Computed values

- kesterite Cu2ZnSnS4, (001) plane strained biaxially by +3.6%, remaining dimensions unchanged: DFT-PBEsol (remark: without LO-TO splitting) highest zone-center phonon 304 cm⁻¹; vs experiment: unstrained Cu2ZnSnS4 (I-4): highest zone-centre phonon 352 cm⁻¹ (single crystal, polarised Raman scattering)
- ZrRu2Sn (Fm-3m): MACE-MPA-0 (machine-learned potential) (remark: without LO-TO splitting) highest zone-center phonon 211 cm⁻¹